DFT results

rhombohedral In5N4P (R3m) (+2% strain applied along the [11-20] axis) was studied in HSE06, where its electronic density of states near the Fermi level (within about 0.2 eV) equals 0.056 states/eV per atom. orthorhombic Cu3InPbS4 (Ama2) was studied in PBEsol, where its enthalpy of formation equals -0.36 eV per atom. Within SevenNet-l3i5+D3(BJ) (machine-learned potential), B1 cadmium monosulfide is found to have a V/N of 20.0 Å³ per atom. When CdS (F-43m) is measured, the volume is 24.81 Å³/atom (diffraction). Within r²SCAN, tetragonal Cu2Nb5 (I4/mmm) is found to have an electronic density of states near the Fermi level (within about 0.2 eV) of 0.912 states/eV per atom. Within rev-vdW-DF2, tetragonal Bi2OS2 (P4/nmm) (at a pressure of 2 GPa) is found to have a calculated minimum direct band gap of 0.862 eV. Experimentally, Bi2OS2 (tetragonal layered, CeOBiS2 type, P4/nmm) at ambient pressure has a band gap of 0.99 eV (powder, diffuse reflectance). Within LC-ωPBE, triclinic CdHg2MgSe4 (P-1) ((010) plane strained biaxially by +2.4%) is found to have a calculated minimum direct band gap of 6.649 eV. triclinic AgInNi3 (P-1) was studied in r²SCAN, where its spin polarization around the Fermi energy equals -37.59 % and its highest spin moment of any atom equals 0.490 μB. Within PBEsol+DMFT, tetragonal Ba2FeO6Ru (P4/mmm) (P4/mmm site ordering, fraction of unlike pairs = 67%) is found to have a maximum long-time d-shell magnetic moment in the paramagnetic phase of 4.371 μB and a maximum short-time (τ = 0) d-shell moment of 4.447 μB. rhombohedral PtSe (R-3m) was studied in optPBE-vdW, where its V/N equals 20.8 Å³ per atom. Within PBEsol, AuCo5Sn6 (P-3m1) is found to have a V/N of 17.4 Å³ per atom. Within optB86b-vdW, cubic Mo15Ti (Pm-3m) (remark: doubtful) is found to have an electronic density of states near the Fermi level (within about 0.4 eV) of 0.546 states/eV per atom. cubic CaCrF6 (Fm-3m) was studied in PBEsol, where its enthalpy of formation equals -3.03 eV per atom. rhombohedral GaPdSn (R3m) was studied in MS-PBEl, where its electronic density of states near the Fermi level (within about 0.2 eV) equals 0.400 states/eV per atom and its mean carrier speed at the Fermi energy equals 7.637 10⁵ m/s. Within HISS, monoclinic C10H4Br2N4S4 (P21/c) (at a pressure of 3 GPa) is found to have an effective mass of electrons of 1.33 m₀. Within PBEsol, ScCu5 (F-43m) is found to have a minimum optical phonon frequency ω_min at the Γ point (imaginary modes negative) of 92.05 1/cm. hexagonal MoS4Se2Ta2 (P-6m2) ((0001) plane strained biaxially by -3%) was studied in HSE06, where its electronic density of states near the Fermi level (within about 0.2 eV) equals 0.362 states/eV per atom. Nb16CuPt (Cmmm) was studied in PBEsol, where its V/N equals 17.1 Å³ per atom. tetragonal Fe5Mn2Pd (P4mm) was studied in MACE-MPA-0 (machine-learned potential), where its minimum optical phonon frequency ω_min at the Γ point (imaginary modes negative) equals 84.42 1/cm. Within LDA, rhombohedral Al3VZr2 (R-3m) (spin-restricted) is found to have an electronic density of states near the Fermi level (within about 0.4 eV) of 0.913 states/eV per atom and a relative energy vs. FM start of 0.00 meV per V atom. Within r²SCAN+rVV10, trigonal Ag2C2O6Pb (P-3) is found to have a lattice parameter a of 5.473 Å, a c-axis lattice parameter of 5.954 Å, a D_calc of 5.836 g/cc and an average nearest-neighbor distance of 1.583 Å. Within CHGNet 0.3.0 (machine-learned potential), monoclinic LaO6Sr2W (C2/m) (+1% biaxial strain in (001), no Poisson relaxation) is found to have a strain energy of 2.072 meV/atom and an avg. in-plane stress (+ = tension) of 2.067 GPa. tetragonal MgNbPt2 (P4/mmm) was studied in r²SCAN, where its calculated Eg equals 0.00 eV. tetragonal Ag2LaY3 (P4/mmm) was studied in PBEsol, where its enthalpy of formation equals -0.21 eV per atom. rhombohedral Al4AsGa3P6 (R3m) ((0001) plane strained biaxially by +1.2%) was studied in PBEsol, where its strain energy equals 3.271 meV/atom and its avg. in-plane stress (+ = tension) equals 2.154 GPa. rhombohedral As2B5NSb2 (R3m) was studied in MACE-MPA-0 (machine-learned potential) (remark: without LO-TO splitting), where its highest-frequency Γ mode without LO–TO splitting equals 850 1/cm. A sheet of ScSb3Se4Te2 (+2% uniaxial strain in its plane, at right angles to a shortest lattice vector) was studied in LAK (remark: doubtful), where its effective mass of electrons equals 0.22 m₀. Within TM, monoclinic B4Ti3V (Cm) (+0.75% strain applied along the [100] axis) is found to have an electronic density of states near the Fermi level (within about 0.2 eV) of 0.478 states/eV per atom. tetragonal CdPt2Sc (P4/mmm) was studied in PBEsol, where its B0 equals 160 GPa. Within HSE06+D3(BJ), C18H10O4 (P-1) (remark: doubtful: the cell isn't fully relaxed) is found to have an effective mass of electrons of 1.45 m₀. orthorhombic Ge4NbTi2Zr3 (Amm2) ((100) plane strained biaxially by -1.6%) was studied in PET-MAD-S 1.6 (machine-learned potential), where its V/N equals 17.5 Å³ per atom. thortveitite-type indium pyrosilicate (at a pressure of 3 GPa) was studied in vdW-DF-cx (remark: doubtful), where its direction-averaged hole mass mh (harmonic mean) equals 1.981 m₀. orthorhombic Au4BiIn2Sb (Amm2) (+1.6% strain applied along the [010] axis) was studied in PBEsol (remark: doubtful), where its strain energy equals 0.815 meV/atom.